CdGeO3 in R-3c, no. 167
functional: SevenNet-l3i5 (machine-learned potential)
volume: 11 Å³/atom
experimental value: CdGeO3 (C2/c): volume 13.41 Å³/atom (diffraction)